NbRu2Ni [P4/mmm], Ti substituting for Nb, 1 in 8 by r2SCAN -> ΔE_sub -0.34 eV
orthorhombic NiPt3TiSi3 [Cmm2] by HSE06 (remark: doubtful: it includes the strain energy of another functional's geometry) -> ΔH_mix relative to Ni4TiSi3 (Cmm2) and Pt4TiSi3 (Cmm2) 14.78 meV atom⁻¹
trigonal BaSi2 [P-3m1] by LDA -> average volume per atom 24.3 Å³ per atom [lab value: volume = 25.20 Å³/atom (diffraction)]
RhIn2, (10-10) film, about 13 Å thick, with Ga for the outermost In by vdW-DF-cx -> density of states within about 0.2 eV of the Fermi energy 0.473 states/eV per atom
wurtzite gallium phosphide, Ca at the Ga position, 1 in every 18 substituted by HSE06 (remark: doubtful) -> total spin magnetic moment of the cell 1 μB
rhombohedral MgSn2 [R32], neutral Sn antisite on the Mg site, cell size N_atoms = 24 by HSE06 (remark: doubtful) -> density of states within about 0.4 eV of the Fermi energy 0.372 states/eV per atom
rhombohedral SrLa2HfO6 [R3] by HSE06 -> calculated widest gap in the density of states around E_F 5.685 eV, calculated occupied-unoccupied gap 5.685 eV
Y2Cu4GaAl3 [C222], Zn substituting for Al (4-fold site), 1 in 9 by r2SCAN -> density of states within about 0.4 eV of the Fermi energy 0.465 states/eV per atom
tetragonal Co2ZrSi2 [I4/mmm], Zn at the Zr position, 1 in every 5 substituted by TM (remark: doubtful: it includes the strain energy of another functional's geometry) -> ΔE_sub 4.06 eV
MgMn2O4 [Fddd], Pt substituting for Mn, 1 in 8 by BLYP -> total spin magnetic moment of the cell 3 μB, maximum local spin moment 3.434 μB
tetragonal Tl2HgSnTe4 [I-42m], (1 0 0)-oriented surface, 4.2 Å slab by PBEsol -> ionisation energy 4.98 eV
Fe6AlGaSi4 [P6/mmm] by PBEsol -> K_MCA (> 0 for an easy axis) 1.249 MJ/m³, atomic orbital magnetic moment (most magnetic element) 0.049 μB, ΔH_mix relative to Fe3GaSi2 (P6/mmm) and Fe3AlSi2 (P6/mmm) -0.692 meV atom⁻¹, Poisson's ratio (Voigt–Reuss–Hill average) 0.259, v_L (polycrystal) 7.467 km s⁻¹, transverse elastic wave velocity in the polycrystal 4.259 km s⁻¹
tetragonal Ti3Ir2Pt [P4/mmm] by HSE06 (remark: doubtful: it includes the strain energy of another functional's geometry) -> E_form -1.00 eV atom⁻¹
trigonal InAl2 [P-3m1] by r2SCAN -> unit-cell parameter a 3.021 Å, unit-cell edge length c 7.372 Å
orthorhombic Ca2MgSbBi [Cmc21], (0 1 0)-oriented surface, 8.7 Å slab by N12-SX -> calculated band gap 0.90 eV
monoclinic Y2C3N6 [C2/m] by SevenNet-0 (machine-learned potential) -> bulk modulus 105 GPa
trigonal CaMg2AsBi [P3m1], P at the Bi position, 1 in every 9 substituted by r2SCAN -> unit-cell parameter a 4.521 Å, unit-cell edge length c 7.378 Å, avg. dopant–NN distance (7 neighbors) 2.855 Å, relative change in volume per atom -1.786 %
orthorhombic ditantalum silicide [Pnma], (1 0 0)-oriented surface, 13.4 Å slab by PBEsol -> WF 3.84 eV
tetragonal TiAl3N4 [I4/mmm], neutral Al antisite on the Ti site, 40-atom simulation cell, with respect to the elemental phases by PBEsol -> formation energy E_f 0.12 eV
monoclinic La5Ag4 [C2/m], (0 1 0)-oriented surface, 8.0 Å slab by r2SCAN -> density of states within about 0.2 eV of the Fermi energy 1.083 states/eV per atom
rhombohedral titanium ditelluride [R-3m], isolated sheet, 2-layer slab by r2SCAN -> WF 4.95 eV [lab value: TiTe2 (1T-CdI2 type, P-3m1): work function = 5.5 eV ((001) face, very-low-energy electron diffraction)]
tetragonal Ba3Fe2SnO9 [P4/mmm], neutral missing O atom (site 4 of 4), cell size N_atoms = 30 by r2SCAN -> total spin magnetic moment of the cell 17.98 μB, maximum local spin moment 3.856 μB
Ca2V2O7 [C2/m] by PBEsol -> effective mass of electrons 1.92 m₀
monoclinic cobalt pyrovanadate [C2/m] by r2SCAN -> maximum local spin moment 2.597 μB
CaSnO3 [R-3], Sc substituting for Sn, 25% Sc by SCAN+rVV10 -> calculated widest gap in the density of states around E_F 3.775 eV, calculated occupied-unoccupied gap 0.000 eV [lab value: undoped CaSnO3 (R-3): band gap = 4.4 eV (powder, optical absorption)]
Zr2S3Se, isolated sheet by GFN1-xTB (tight binding) -> calculated widest gap in the density of states around E_F 0.869 eV, calculated occupied-unoccupied gap 0.869 eV
trigonal Sc2CF2 [P-3m1], isolated sheet, 1L by rVV10 -> calculated direct gap E_g,dir 1.417 eV
rhombohedral In5Ga2P7 [R3m], Si at the Ga position (site 1 of 2), 1 in every 6 substituted by r2SCAN -> calculated widest gap in the density of states around E_F 0.545 eV, calculated occupied-unoccupied gap 0.000 eV
monoclinic In5PAs3Sb [C2], S at the As position (site 2 of 3), 1 in every 9 substituted by r2SCAN+SOC (remark: doubtful: it includes the strain energy of another functional's geometry) -> ΔE_sub 0.17 eV
monoclinic SrInClBr2 [P21/m], (0 1 0)-oriented surface, 14.1 Å slab by HSE06 -> ionisation energy 6.10 eV
rhombohedral MoPd3 [R-3m], (10-10)-oriented surface, 7.9 Å slab by HISS (remark: doubtful: it includes the strain energy of another functional's geometry) -> surface formation energy 1.92 J m-2
rhombohedral Pd2AgSn4 [R-3m], As at the Sn position (10-fold site), 1 in every 16 substituted by MACE-MPA-0 (machine-learned potential) -> ΔE_sub 0.31 eV